Calculated properties

Zn$_{2}$CaSi$_{2}$ (I4/mmm) / r2SCAN / lattice parameter a 4.203 Å / c-axis length 10.12 Å / crystal density 4.215 g/cm³ / average nearest-neighbor distance ⟨d$_{NN}$⟩ 2.576 Å / shortest Ca–X distance (X in the first shell) 3.194 Å / longest center-to-vertex distance in the Ca coordination polyhedron 3.290 Å [experiment: a = 4.17, c = 10.58 Å]